Calculated properties

orthorhombic ordered Mo0.25W0.75Se0.5Te1.5 (space group Pmm2) by HSE06@PBE => calculated energy gap 1.1 eV
chalcopyrite zinc tin antimonide(110) surface, 4.5 Å film by HSE03 => calculated energy gap 0.9 eV [measured: bulk ZnSnSb2 (chalcopyrite, I-42d): band gap 0.4 eV]
rhombohedral Bi2SSeTe (space group R3m), sheet, 1 layer by HSE06@PBE => calculated energy gap 1.5 eV
ordered In0.5Ga0.5Se0.125S0.375Te0.5, sheet by LDA => calculated energy gap 1.4 eV
beta-silicon carbide(110) surface, 15.4 Å film, hydrogen-capped by PBEsol+D3 => calculated energy gap 1.6 eV [measured: bulk SiC (3C, F-43m): band gap 2.39 eV (298 K)]
titania(B) (space group C2/m), (110) slab, 3.6 Å film by HSEsol => calculated energy gap 4.7 eV [measured: bulk TiO2 (bronze, TiO2(B), C2/m): band gap 3.15 eV]
Hf3ZrS4Se4 (space group Pm), sheet, 2 layers by rSCAN => calculated energy gap 0.8 eV
tetragonal barium peroxide(001) surface, 13.8 Å film by LDA => calculated energy gap 2.2 eV
hexagonal ordered Ge0.75Si0.25(10-10) surface (space group P6_3mc), 13.9 Å film, hydrogen-capped by HSE06@PBE => calculated energy gap 1.2 eV
CoCu2, (0001) film, about 13 Å thick ({111} on the underlying cubic axes), with Ag for the outermost Cu by LDA => calculated energy gap 0.0 eV
MoNi, (001) film, about 11 Å thick ({001} on the underlying tetragonal axes), with W for the outermost Mo by PBE => calculated energy gap 0.0 eV
monoclinic ordered WSe1.5S0.5 (space group Cm) by HSE06@PBE => calculated energy gap 1.3 eV
rhombohedral LiGaAsI(11-20) surface (space group R3m), 12.4 Å film by PBE+D3 => calculated energy gap 1.1 eV
hexagonal MoSSe (space group P6_3mc), sheet, 3 layers by HSE06@PBE => calculated energy gap 0.8 eV [measured: MoSSe (Janus 1H monolayer, P3m1): optical gap 1.75 eV (monolayer, 77 K, photoluminescence)]
BiSb3Se2Te4, sheet by PBEsol => calculated energy gap 0.6 eV
Li2TaNbO6 (space group R-3) by PBE0@PBE => calculated energy gap 5.4 eV
monoclinic Ga3P2As(010) surface (space group Cm), 17.5 Å film by PBE0@PBE => calculated energy gap 2.3 eV
orthorhombic CdHgZnTe3(010) surface (space group Imm2), 9.0 Å film by HSE06@PBE => calculated energy gap 1.8 eV
rhombohedral cadmium silicon arsenide(11-20) surface (space group R3m), 6.1 Å film by PBEsol => calculated energy gap 0.0 eV [measured: bulk CdSiAs2 (I-42d): band gap 1.52 eV]
CoRhCu2Al8 (space group P422) by optB88-vdW => calculated energy gap 0.0 eV
rhombohedral ordered GaTe0.5Se0.5 (space group R3m), sheet, 3 layers by HSE06@PBE => calculated energy gap 1.3 eV [measured: GaTe0.5Se0.5 (alloy, monoclinic, C2/m): band gap 1.8 eV (nanostructure, photoluminescence)]
W2MoS4Se2 (space group Cm), sheet, 2 layers by rev-vdW-DF2 => calculated energy gap 1.3 eV
K2NiF4-type barium orthostannate(001) surface, 6.6 Å film by vdW-DF-cx => calculated energy gap 2.5 eV
ScAgS2 (space group R3m) by LAK => calculated energy gap 1.7 eV
YPaO4 (space group I41/amd), (110) surface, 3.8 Å film by r²SCAN0 => calculated energy gap 5.7 eV
zinc-blende ZnS (space group F-43m) by r²SCAN+D3(BJ) => calculated energy gap 2.8 eV [measured: band gap 3.68 eV (zincblende, 300 K)]
chalcopyrite copper indium diselenide(110) surface (space group I-42d), 4.2 Å film by PBE+D3 => calculated energy gap 1.2 eV [measured: bulk CuInSe2 (I-42d): band gap 1.0 eV]
monoclinic TaNbO5(010) surface (space group P2_1/m), 9.6 Å film by HSE06@PBE => calculated energy gap 4.1 eV
monoclinic ordered W0.5Mo0.5SSe (space group Cm), sheet, 2 layers by PBE+D3(BJ) => calculated energy gap 0.9 eV [measured: W0.5Mo0.5SSe (alloy, P63/mmc): optical gap 1.74 eV (nanostructure, UV-Vis absorbance)]
cubic hafnium orthosilicate(110) surface (space group F-43m), 8.7 Å film by HSE06@PBE => calculated energy gap 2.4 eV [measured: bulk HfSiO4 (amorphous): band gap 6.0 eV]
B4 magnesia(10-10) surface, 8.6 Å film by LDA => calculated energy gap 2.8 eV [measured: bulk MgO (rock salt, Fm-3m): band gap 7.7 eV]
orthorhombic germanium monosulfide (space group Pnma) by HSE06 => calculated energy gap 1.6 eV [measured: band gap 1.65 eV (orthorhombic, direct)]